Simulation summary

SiO2 (P6222)
functional: DFT (PBEsol)
remark: without LO-TO splitting
top zone-centre optical mode: 1179 cm-1
experiment: SiO2 (rutile (stishovite), P42/mnm): highest zone-centre phonon = 967 cm⁻¹ (Raman scattering)

SiSn (P3m1)
functional: DFT (PBE)
remark: without LO-TO splitting
top zone-centre optical mode: 435 cm-1

Mg2BiTaN4 (I-4m2)
functional: PET-OMat-S (machine-learned potential)
remark: without LO-TO splitting
top zone-centre optical mode: 498 cm-1

nickel monoboride (NiB) (Cmcm), +1.5% uniaxial strain along [001], other dimensions held
functional: PET-MAD-S 1.6 (machine-learned potential)
remark: without LO-TO splitting
top zone-centre optical mode: 705 cm-1

Th2N2Te (I4/mmm)
functional: DFT (PBEsol)
remark: without LO-TO splitting
top zone-centre optical mode: 540 cm-1

Li₂PdAu (Fm-3m)
functional: DFT (LDA)
remark: without LO-TO splitting
top zone-centre optical mode: 456 cm-1

TiTaAg₂ (P2/m)
functional: EAM (force field)
remark: without LO-TO splitting
top zone-centre optical mode: 224 cm-1

STO (SrTiO₃) (P4mm)
functional: CHGNet 0.3.0 (machine-learned potential)
remark: without LO-TO splitting
top zone-centre optical mode: 533 cm-1
experiment: SrTiO3 (cubic perovskite, Pm-3m): highest zone-centre phonon = 546 cm⁻¹ (earlier experimental reports)

TaSi₃C₄ (P3m1)
functional: PET-OMat-S (machine-learned potential)
remark: without LO-TO splitting
top zone-centre optical mode: 844 cm-1

Ba₃SnTi₂O₉ (P4/mmm)
functional: DFT (PBE)
remark: without LO-TO splitting
top zone-centre optical mode: 665 cm-1

In₃GaSb₄ (P-43m)
functional: DFT (PBEsol)
remark: doubtful; without LO-TO splitting
top zone-centre optical mode: 188 cm-1

Ti₂NiAl₅ (P2)
functional: EAM (force field)
remark: without LO-TO splitting
top zone-centre optical mode: 330 cm-1

Zr2S3Se (P3m1)
functional: PBE+D3(BJ)
remark: without LO-TO splitting
top zone-centre optical mode: 336 cm-1

γ-molybdenum monocarbide, -0.5% uniaxial strain along [0001]
functional: DFT (PBE)
remark: without LO-TO splitting
top zone-centre optical mode: 595 cm-1

InGaSe₂, 2D sheet
functional: revPBE
remark: without LO-TO splitting
top zone-centre optical mode: 254 cm-1

MoZrTi₂Si₄ (Pmmm)
functional: PET-MAD-S 1.6 (machine-learned potential)
remark: without LO-TO splitting
top zone-centre optical mode: 418 cm-1

CaPdCdGa₂ (P4/nmm)
functional: MACE-MPA-0 (machine-learned potential)
remark: without LO-TO splitting
top zone-centre optical mode: 183 cm-1

Mg2TiSiO6 (R3), +3% uniaxial strain along [0001]
functional: MACE-MPA-0 (machine-learned potential)
remark: without LO-TO splitting
top zone-centre optical mode: 713 cm-1

Ge₃Si (P-6m2), +1.5% uniaxial strain along [0001]
functional: PET-OMAD-S (machine-learned potential)
remark: without LO-TO splitting
top zone-centre optical mode: 385 cm-1

ThRu₂Ge₂ (I4/mmm)
functional: PET-OMat-S (machine-learned potential)
remark: without LO-TO splitting
top zone-centre optical mode: 279 cm-1

wurtzite zinc(II) oxide, -0.75% uniaxial strain along [11-20]
functional: PET-OMat-S+D3(BJ) (machine-learned potential)
remark: without LO-TO splitting
top zone-centre optical mode: 532 cm-1
experiment: ZnO (P63mc): highest zone-centre phonon = 552 cm⁻¹ (the silent B1 mode, at 10 K, by inelastic neutron scattering, on a single crystal)

K₂FCl (P4/mmm)
functional: PET-MAD-S 1.6 (machine-learned potential)
remark: without LO-TO splitting
top zone-centre optical mode: 231 cm-1

K₄CuP₂ (R-3m)
functional: PET-OMat-S (machine-learned potential)
remark: without LO-TO splitting
top zone-centre optical mode: 393 cm-1

InBN2 (P-4m2), +0.5% uniaxial strain along [110]
functional: DFT (PBE)
remark: without LO-TO splitting
top zone-centre optical mode: 863 cm-1

GaAlAsSb (Pmm2), on the lattice of GaAlPSb
functional: SevenNet-0 (machine-learned potential)
remark: without LO-TO splitting
top zone-centre optical mode: 324 cm-1

Cd₃SeTe₂ (P3m1), -3.6% uniaxial strain along [0001], other dimensions held
functional: bond-order (force field)
remark: without LO-TO splitting
top zone-centre optical mode: 219 cm-1

Sn3Se2Te (P-3m1)
functional: DFT (PBE)
remark: without LO-TO splitting
top zone-centre optical mode: 146 cm-1

hafnium titanate (HfTiO₄) (I-4m2), +1.5% biaxial strain in the (001) plane, other dimensions held
functional: DFT (PBE)
remark: without LO-TO splitting
top zone-centre optical mode: 616 cm-1

B₂Al₃P₂As₃ (Imm2)
functional: DFT (PBEsol)
remark: without LO-TO splitting
top zone-centre optical mode: 629 cm-1

Nb₂GeSn (P-6m2)
functional: PET-MAD-S 1.6 (machine-learned potential)
remark: without LO-TO splitting
top zone-centre optical mode: 308 cm-1

rock-salt silver(I) fluoride (Fm-3m), +2.4% uniaxial strain along [001], other dimensions held
functional: optB88-vdW
remark: doubtful; without LO-TO splitting
top zone-centre optical mode: 165 cm-1
experiment: unstrained AgF (Fm-3m): zone-centre TO phonon = 176 cm⁻¹ (low temperature)

MgZnSe₂ (P-4m2)
functional: DFT (PBE)
remark: without LO-TO splitting
top zone-centre optical mode: 293 cm-1